- Ni6GaAl in P4/mmm, P = 1.5 GPa: GGA-PBE D(E) averaged from about 0.2 eV below to about 0.2 eV above EF 0.838 states/eV per atom, degree of spin polarisation around EF -42.47 %, maximum site-projected spin moment 0.233 μB
- cubic InAs in F-43m, under biaxial strain of +3% in the (110) plane: GFN1-xTB (tight binding) elastic strain energy 11.57 meV atom⁻¹, mean in-plane stress σ∥ (positive = tensile) 2.271 GPa
- Pt2CuAl in P4/mmm, under uniaxial strain of +3% in the [110] direction: GGA-PBE mean atomic volume 14.3 A^3/atom
- GeO2 in I41/amd: GGA-PBEsol lowest q = 0 optical phonon frequency ν_opt (minus sign if imaginary) 191.8 cm^-1, average high-frequency dielectric constant 4.037, orientationally averaged refractive index in the long-wavelength limit 2.009, Δn (ne − no) 0.012 [experiment: GeO2 (P42/mnm): electronic permittivity = 4.4 (along c); GeO2 (amorphous): refractive index = 1.571; GeO2 (hexagonal, P3121): size of the birefringence = 0.04]
- B2 FeRh: GGA-PBE D(E) averaged from about 0.2 eV below to about 0.2 eV above EF 0.947 states/eV per atom, average vF 3.127 10⁵ m/s, degree of spin polarisation around EF -79.51 %, maximum site-projected spin moment 3.213 μB [experiment: ordered moment = 3.1 μB (ordered, for Fe, ferromagnetic phase, approximate)]
- MgZn3S4 in Pm, Pm-ordered, unlike-pair fraction 33%: SevenNet-l3i5+D3(BJ) (machine-learned potential) ΔHf -1.02 eV/atom
- alpha-Ge3N4: DFT-LDA a 8.165 Å, lattice parameter c 5.903 Å, ρ 5.338 g/cm^3, mean nearest-neighbour distance 1.821 Å, shortest N–neighbor distance in the first coordination shell 1.814 Å, first-shell N bond distance (max.) 1.838 Å [experiment: a = 8.202, c = 5.941 Å (α), density = 5.25 g/cm³ (α)]
- skutterudite SrOs4Sb12: r2SCAN+D3(BJ) (remark: doubtful) D(E) averaged from about 0.4 eV below to about 0.4 eV above EF 0.502 states/eV per atom
- W2CrO9 in Cmmm, keeping the W2MoO9 lattice: r²SCAN (remark: doubtful) D(E) averaged from about 0.4 eV below to about 0.4 eV above EF 0.224 states/eV per atom
- LiCuS in P63/mmc, +2% biaxial strain in the (0001) plane: PBE+D3 me* 0.17 m_0
- alpha-PtO2 in P6_3mc, under uniaxial strain of -2% in the [1-100] direction: HSE06@PBE computed smallest direct gap 3.440 eV
- TiSiO4 in Pmc2_1: WC (remark: doubtful: it includes the strain energy of another functional's geometry) ΔHf -2.87 eV/atom
- TaInS2 in P-6m2, under uniaxial strain of +1.5% in the [1-100] direction: GGA-PBEsol D(E) averaged from about 0.2 eV below to about 0.2 eV above EF 0.316 states/eV per atom, average vF 5.028 10⁵ m/s, elastic strain energy 1.879 meV atom⁻¹, uniaxial stress (tension positive) 2.147 GPa
- SnSi3C4 in Amm2, under uniaxial strain of +1.6% in the [100] direction: SevenNet-l3i5 (machine-learned potential) (remark: without LO-TO splitting) maximum zone-center phonon frequency (no LO-TO splitting) 802 cm^-1
- Hf3ZrS8 in P-3m1, keeping the Hf3TiS8 lattice: rev-vdW-DF2 harmonic mean of the directional hole effective masses 0.651 m_0
- GeSiO4 in F-43m: GGA-PBEsol (remark: doubtful) harmonic mean of the directional hole effective masses 1.706 m_0
- wurtzite AlSb: DFT-LDA second-order elastic constant C33 117.4 GPa, second-order elastic constant C44 24.10 GPa
- hexagonal BN, (0001) plane strained biaxially by +1.5%, remaining dimensions unchanged: GFN1-xTB (tight binding) elastic strain energy 13.35 meV atom⁻¹, mean in-plane stress σ∥ (positive = tensile) 14.96 GPa
- WMo3N4 in P-6m2, [11-20]–[1-100] shear strain: +1.2%: revPBE D(E) averaged from about 0.2 eV below to about 0.2 eV above EF 0.360 states/eV per atom
- Rb2SrSnIBr5 in Pmmm: GGA-PBEsol computed band gap 1.11 eV
- NaInPI in R3m: HSE06@PBE computed band gap 1.42 eV
- Ta2PdS6 in C2/m: GGA-PBEsol D(E) averaged from about 0.2 eV below to about 0.2 eV above EF 0.154 states/eV per atom
- Li3CuF6 in Pna2_1: LDA+U computed band gap 1.71 eV
- Ni9Al2Ge in P4/mmm, (100) plane strained biaxially by +2.25%, remaining dimensions unchanged: r²SCAN (remark: doubtful) D(E) averaged from about 0.4 eV below to about 0.4 eV above EF 0.616 states/eV per atom, degree of spin polarisation around EF -45.66 %